First-principles data

Formula & System & Theory & Volume per atom [Å³/atom] & observed \\
\hline
2H-LiNbS$_{2}$ & 4 GPa & MACE-MPA-0 (machine-learned potential) & 15 & LiNbS2 (P63/mmc) at ambient pressure: volume 15.49 Å³/atom (diffraction) \\